* Al5As3NP (space group Imm2, no. 44): PBEsol hole mass (harmonic mean over directions) 0.280 m_e
* InAl2PSb2 (space group Cm): r2SCAN hole mass (harmonic mean over directions) 0.389 m_e
* AuCa2ClO2 (space group R-3m, no. 166), +2% (0001) biaxial strain, out-of-plane dimension fixed: PBEsol (remark: doubtful) hole mass (harmonic mean over directions) 6.848 m_e
* AsGaS4 (space group I-4, no. 82): HSE06 (remark: doubtful) hole mass (harmonic mean over directions) 0.659 m_e
* N6Sb4Se (space group Pnnm, no. 58): r2SCAN hole mass (harmonic mean over directions) 1.847 m_e
* carbon dioxide-III (space group Cmce, no. 64), external pressure of 8 GPa: rVV10 hole mass (harmonic mean over directions) 1.954 m_e
* sodium hydrogen selenide (space group P21/m, no. 11): optB86b-vdW (remark: doubtful) hole mass (harmonic mean over directions) 0.650 m_e
* OF2 (space group Pnma), at 4 GPa: r²SCAN+D3(BJ) (remark: doubtful) hole mass (harmonic mean over directions) 3.663 m_e
* Cs4KP2Rb (space group P-6m2, no. 187): r2SCAN (remark: doubtful) hole mass (harmonic mean over directions) 1.793 m_e
* BiLaO4 (space group C2/c, no. 15): r2SCAN (remark: doubtful) hole mass (harmonic mean over directions) 2.333 m_e
* C6CoCs2N6Na (space group Fm-3m, no. 225): PBEsol (remark: doubtful) hole mass (harmonic mean over directions) 4.386 m_e
* carbon tetraiodide (space group Cmc21, no. 36): HSE06+D3 (remark: doubtful) hole mass (harmonic mean over directions) 1.533 m_e
* In2O4Pb (space group Fd-3m, no. 227): r²SCAN+D3(BJ) hole mass (harmonic mean over directions) 1.373 m_e
* stannous oxide (space group Pmn21, no. 31), [001]–[010] shear strain: +1.8%: r2SCAN hole mass (harmonic mean over directions) 0.718 m_e
* Cs4Au2BiP (space group Amm2): PBEsol hole mass (harmonic mean over directions) 0.884 m_e, shear modulus (Hill average) 4.94 GPa, Young's modulus (Hill average) 13.42 GPa, Poisson's ratio (Hill average) 0.359, longitudinal speed of sound in a polycrystal 1.882 km/s
* BeCd5Te6 (space group P3m1, no. 156), ε_biax = +2.4% in the (11-20) plane: PBEsol hole mass (harmonic mean over directions) 0.190 m_e, energy relative to the unstrained cell 7.751 meV/atom, mean in-plane stress, positive in tension 1.682 GPa
* GeMg4N8Sn3 (space group P1, no. 1): TPSS hole mass (harmonic mean over directions) 0.452 m_e
* BaO6PbSn2 (space group Amm2, no. 38), ε_biax = -1% in the (001) plane: PBEsol (remark: doubtful) hole mass (harmonic mean over directions) 1.207 m_e
* C12H8AuN5O3 (space group C2, no. 5), ε_biax = +1.5% in the (001) plane: r²SCAN+D4+SOC (remark: doubtful) hole mass (harmonic mean over directions) 1.795 m_e
* ordered K0.25Na0.75I (space group Cmmm, no. 65): r2SCAN hole mass (harmonic mean over directions) 0.921 m_e
* ZnN6 (space group C2), -3% biaxial strain in the (001) plane, other dimensions held: r2SCAN hole mass (harmonic mean over directions) 1.538 m_e, energy relative to the unstrained cell 6.565 meV/atom, mean in-plane stress, positive in tension -2.033 GPa
* 2H-gallium(II) sulfide, [11-20]–[1-100] shear strain: +6.75%: rev-vdW-DF2 hole mass (harmonic mean over directions) 0.375 m_e, energy relative to the unstrained cell 12.59 meV/atom, shear stress 2.757 GPa
* C2Cl4N3P (space group Cmcm, no. 63), ε_biax = +0.5% in the (001) plane: r²SCAN+D3(BJ) hole mass (harmonic mean over directions) 1.897 m_e, energy relative to the unstrained cell 0.090 meV/atom, mean in-plane stress, positive in tension 0.147 GPa
* ordered MnSe0.5Te0.5 (space group Cm, no. 8): MGGAC hole mass (harmonic mean over directions) 0.764 m_e, largest spin moment on one atom 4.454 μB
* MgO3Sn2 (space group C2/m, no. 12): LDA hole mass (harmonic mean over directions) 1.258 m_e
* Ga2O8P2Sn (space group P-3, no. 147): r²SCAN+rVV10 hole mass (harmonic mean over directions) 1.821 m_e
* NaSrHgBi (space group F-43m), -4.5% biaxial strain in the (001) plane, other dimensions held: LDA (remark: doubtful: the gap is so narrow that the bands may be inverted) hole mass (harmonic mean over directions) 0.140 m_e
* SnGeSc4Se8 (space group R3m): r2SCAN hole mass (harmonic mean over directions) 0.767 m_e
* 2H-tungsten diselenide: GFN1-xTB (tight binding) hole mass (harmonic mean over directions) 0.770 m_e [experiment: WSe2 (2H (Bernal-stacked) bilayer, P63/mmc): hole mass 0.38 m_e (few layers, 2 layers, scanning SET compressibility)]
* InSe (space group C2/m), -1.5% biaxial strain in the (100) plane: TASK hole mass (harmonic mean over directions) 0.373 m_e [experiment: unstrained InSe (hexagonal): hole mass 0.5 m_e (in the basal plane)]
* orthorhombic iron disilicide, +3% (100) biaxial strain, out-of-plane dimension fixed: r2SCAN hole mass (harmonic mean over directions) 0.256 m_e, energy relative to the unstrained cell 33.36 meV/atom, mean in-plane stress, positive in tension 13.53 GPa [experiment: unstrained FeSi2 (Cmce): hole mass 0.9 m_e (multi-band fit to Udono's measured conductivity)]
* NiPt2Si3Ti3 (space group P3m1, no. 156), -2% uniaxial strain parallel to [11-20]: r2SCAN hole mass (harmonic mean over directions) 1.065 m_e, energy relative to the unstrained cell 4.466 meV/atom, uniaxial stress, positive in tension -4.279 GPa